Calculated properties

- anti-CdCl2-type Cs2O, pressurized to 6 GPa: TPSS calculated smallest direct gap 2.646 eV; vs observed: Cs2O (R-3m) at ambient pressure: smallest direct gap 2.2 eV (powder, 4.2 K, optical absorption)